{"compound": "antifluorite Rb2S", "space_group": "Fm-3m, #225", "system": "-1.6% equibiaxial strain in (001)", "method": "SevenNet-0 (machine-learned potential)", "average volume per atom [Å^3/atom]": 39.3, "measured": "unstrained Rb2S (Fm-3m): volume 37.31 Å³/atom (diffraction)"}
{"compound": "cubic BAs", "space_group": "F-43m", "system": "at 3 GPa", "method": "PBE+D3(BJ)", "theoretical lowest direct bandgap [eV]": 3.326, "measured": "BAs (zinc blende, F-43m) at ambient pressure: smallest direct gap 4.12 eV (300 K, spectroscopic ellipsometry)"}
{"compound": "BeZnSeTe", "space_group": "P3m1, #156", "system": "-1.5% equibiaxial strain in (0001)", "method": "PBEsol", "polycrystalline shear modulus in the Voigt-Reuss-Hill approximation [GPa]": 34.71, "Hill Young's modulus E_H [GPa]": 89.25, "C11 [GPa]": 120.4, "C12 [GPa]": 48.68, "C13 [GPa]": 35.17}
{"compound": "PbSb2O6", "space_group": "P-31m, #162", "system": "+1% equibiaxial strain in (0001)", "method": "HSE06@PBE", "theoretical energy gap [eV]": 2.91, "measured": "unstrained PbSb2O6 (P-31m): band gap 3.54 eV (powder, UV-vis diffuse reflectance)"}
{"compound": "rocksalt LiBr", "space_group": "Fm-3m, #225", "method": "GW (G₀W₀@PBE)", "theoretical energy gap [eV]": 7.38, "measured": "band gap 7.95 eV (NaCl structure)"}
{"compound": "alpha-LiAlO2", "method": "PBEsol", "unit-cell parameter a [Å]": 2.803, "c lattice constant [Å]": 14.19, "mass per unit volume [g/cm^3]": 3.401, "mean NN distance [Å]": 1.962, "measured": "a = 2.799, c = 14.18 Å, density 3.41 g/cm³ (α)"}
{"compound": "BaAlGe", "space_group": "P-6m2", "method": "PBE+D3(BJ)", "formation energy from the elements [eV/atom]": -0.49}
{"compound": "TiWN", "space_group": "I41md, #109", "method": "PBEsol", "formation energy from the elements [eV/atom]": -0.89}
{"compound": "CaC2-type LuC2", "space_group": "I4/mmm, #139", "method": "PBEsol", "mass per unit volume [g/cm^3]": 8.949, "mean NN distance [Å]": 1.652, "unit-cell parameter a [Å]": 3.510, "c lattice constant [Å]": 5.993, "mean bond length between the Lu site and its 10 nearest neighbours [Å]": 2.522, "measured": "density 8.728 g/cm³ (X-ray), a = 3.563, c = 5.964 Å (CaC2 type, 297 K, neutron diffraction)"}
{"compound": "half-Heusler ZrNiSn", "space_group": "F-43m", "method": "PBEsol", "K_0 [GPa]": 135}
{"compound": "YCuAs2", "space_group": "P4/nmm, #129", "method": "PET-OMAD-S (machine-learned potential)", "lowest optical phonon frequency at Γ (imaginary shown as negative) [cm⁻¹]": 47.86}
{"compound": "RuCu", "space_group": "P-6m2", "system": "on the lattice of RuIr", "method": "optB88-vdW", "theoretical energy gap [eV]": 0.00}
{"compound": "HfSnS4", "space_group": "I-4, #82", "method": "PET-OMAD-S (machine-learned potential)", "formation energy from the elements [eV/atom]": -0.73}
{"compound": "C15 CaPd2", "space_group": "Fd-3m", "method": "PBEsol", "average volume per atom [Å^3/atom]": 18.3}
{"compound": "NbRuRhAl", "space_group": "P4mm, #99", "method": "LDA", "near-Fermi-level density of states (DOS, window half-width ≈ 0.2 eV) [states/eV per atom]": 0.657, "Fermi velocity averaged over the Fermi surface [10⁵ m/s]": 4.046}
{"compound": "PbSnTe2", "space_group": "R-3m, #166", "method": "r2SCAN", "average volume per atom [Å^3/atom]": 33.6}
{"compound": "3R-CuAlO2", "system": "P = 6 GPa", "method": "revPBE", "theoretical lowest direct bandgap [eV]": 2.558}
{"compound": "rutile OsO2", "system": "+2% equibiaxial strain in (001)", "method": "PET-OMAD-S (machine-learned potential)", "lowest optical phonon frequency at Γ (imaginary shown as negative) [cm⁻¹]": 154.0}
{"compound": "ordered Mg0.5Zn0.5Te", "space_group": "P3m1, #156", "method": "PET-OMAD-S (machine-learned potential)", "average volume per atom [Å^3/atom]": 30.6}
{"compound": "ordered Sc0.5In0.5N", "space_group": "R-3m, #166", "method": "PET-OMAD-S (machine-learned potential)", "remark": "without LO-TO splitting", "ω_max(Γ) [cm⁻¹]": 570}
{"compound": "YGa2", "space_group": "P6/mmm", "system": "-1.5% biaxial strain in the (11-20) plane", "method": "LDA", "Fermi velocity averaged over the Fermi surface [10⁵ m/s]": 6.332}
{"compound": "NaCl-type CaS", "system": "+1.6% equibiaxial strain in (001)", "method": "PBEsol", "K_0 [GPa]": 55, "measured": "unstrained CaS (Fm-3m): bulk modulus 56.7 GPa (298 K, isothermal)"}
{"compound": "TaRhRu2", "space_group": "P4/mmm, #123", "method": "PET-OMat-S (machine-learned potential)", "C44 [GPa]": 168.8, "Voigt-Reuss-Hill Poisson ratio ν_VRH": 0.300, "longitudinal sound velocity v_l (polycrystalline) [km/s]": 5.499, "polycrystalline transverse sound velocity [km/s]": 2.941, "θ_D^el [K]": 398.6}
{"compound": "layered LiCoO2", "space_group": "R-3m, #166", "system": "+0.75% equibiaxial strain in (0001)", "method": "PET-OMAD-S (machine-learned potential)", "average volume per atom [Å^3/atom]": 8.0, "measured": "unstrained LiCoO2 (R-3m): volume 8.06 Å³/atom (diffraction)"}
{"compound": "Nb4CN3", "space_group": "P4/mmm", "method": "PET-OMAD-S (machine-learned potential)", "formation energy from the elements [eV/atom]": -1.05}
{"compound": "fluorite-type LaH2", "space_group": "Fm-3m, #225", "method": "PBEsol", "formation energy from the elements [eV/atom]": -0.67, "measured": "formation enthalpy -48.3 kcal/mol, or -0.698 eV/atom (298 K)"}
{"compound": "ordered Sc0.5Al0.5N", "space_group": "R-3m, #166", "system": "[0001]–[11-20] shear strain: +2.25%", "method": "PBEsol", "lowest optical phonon frequency at Γ (imaginary shown as negative) [cm⁻¹]": 210.5, "average electronic part of the relative permittivity": 8.051, "directionally averaged long-wavelength refractive index": 2.837}
{"compound": "NbC", "space_group": "P63/mmc", "method": "r2SCAN", "K_0 [GPa]": 307, "measured": "NbC (Fm-3m): bulk modulus 281 GPa (powder, synchrotron X-ray diffraction in a diamond anvil cell to 38 GPa)"}
{"compound": "rocksalt SrTe", "space_group": "Fm-3m, #225", "method": "PBEsol", "mass per unit volume [g/cm^3]": 4.958, "mean NN distance [Å]": 3.303, "unit-cell parameter a [Å]": 6.606, "mean bond length between the Sr site and its 6 nearest neighbours [Å]": 3.303, "measured": "density 4.83 g/cm³ (rock-salt), a = 6.65 Å (rock salt)"}
{"compound": "rocksalt BaTe", "space_group": "Fm-3m, #225", "system": "uniaxial ε_[110] = +1.5%, ε_⊥ = 0", "method": "LDA", "remark": "doubtful", "electron effective mass [m_e]": 0.29}
{"compound": "tetragonal perovskite PbTiO3", "system": "-1% equibiaxial strain in (001)", "method": "PBEsol", "average volume per atom [Å^3/atom]": 12.9, "measured": "unstrained PbTiO3 (P4mm): volume 12.62 Å³/atom (298 K, diffraction)"}
{"compound": "InN", "system": "+1% uniaxial deformation along [0001]", "method": "PBEsol", "K_0 [GPa]": 132, "measured": "InN (wurtzite, P63mc): bulk modulus 125.5 GPa (fitted with unusually high pressure derivative 12.7, angle-dispersive X-ray diffraction)"}